DFT results

When AlNaCs2H6 (space group R-3m) is calculated with r2SCAN, the E_f is -0.34 eV per atom.
When Ti6CoN3 (space group P21/m) is calculated with r2SCAN, the E_f is -1.26 eV per atom.
When AlCo6Sc12 (space group Im-3) is calculated with r2SCAN, the E_f is -0.19 eV per atom.
We ran r2SCAN on ZnCo4Zr5 (space group P4/mmm) and found that its E_f is -0.31 eV per atom.
We ran r2SCAN on Sr2MgNpO6 (space group P21/c) and found that its E_f is -3.22 eV per atom.
We ran r2SCAN+rVV10 on NH3 (space group P213) and found that its E_f is -0.36 eV per atom.
When BiPd8Mg2 (space group Immm) is calculated with r2SCAN, the E_f is -0.35 eV per atom.
We ran r2SCAN on CrPd3Se4 (space group P-43m) and found that its E_f is -0.30 eV per atom.
We ran r2SCAN+rVV10 on C9H16BNS (space group Cc) and found that its E_f is -0.12 eV per atom.
When In3Ir2Ca3 (space group Pnma) is calculated with r2SCAN, the E_f is -0.54 eV per atom.
We ran r2SCAN on Pt2FeV (space group P4/mmm) and found that its E_f is -0.49 eV per atom.
When IrNi3Co2 (space group C2/m) is calculated with r2SCAN, the E_f is 0.03 eV per atom.
When PtNi (P4/mmm) is measured, the formation enthalpy is -19 kJ/mol, or -0.096 eV/atom (298 K, calorimetry). We ran r2SCAN on PtNi (space group P2/m) and found that its E_f is -0.10 eV per atom.
When In3YS6 (space group P21/m) is calculated with r2SCAN, the E_f is -1.14 eV per atom.
We ran r2SCAN on Mg8Sb (space group I4/mmm) and found that its E_f is -0.05 eV per atom.
When Pt5VMg4 (space group P4/mmm) is calculated with r2SCAN, the E_f is -0.83 eV per atom.
We ran r2SCAN on ordered Hf1.5Zr0.5Al (space group Fmm2) and found that its E_f is -0.32 eV per atom.
When CuVF6 (space group I4/mmm) is calculated with r2SCAN, the E_f is -2.62 eV per atom.
When Cs2RbC2O6 (space group C2/m) is calculated with r2SCAN, the E_f is -1.73 eV per atom.
We ran r2SCAN on Cu3YS3 (space group P-31m) and found that its E_f is -1.01 eV per atom.
We ran r2SCAN on Cu2Pd2LaCa (space group P-3m1) and found that its E_f is -0.49 eV per atom.
Experiment gives CaSiO3 (phase not stated) a formation enthalpy of -1630 kJ/mol (298 K). We ran r2SCAN on CaSiO3 (space group Imma) and found that its E_f is -3.08 eV per atom.
When Al2Ba3Ge4 (space group C2/m) is calculated with r2SCAN, the E_f is -0.61 eV per atom.
When Ni2CaSb2 (space group I4/mmm) is calculated with r2SCAN, the E_f is -0.52 eV per atom.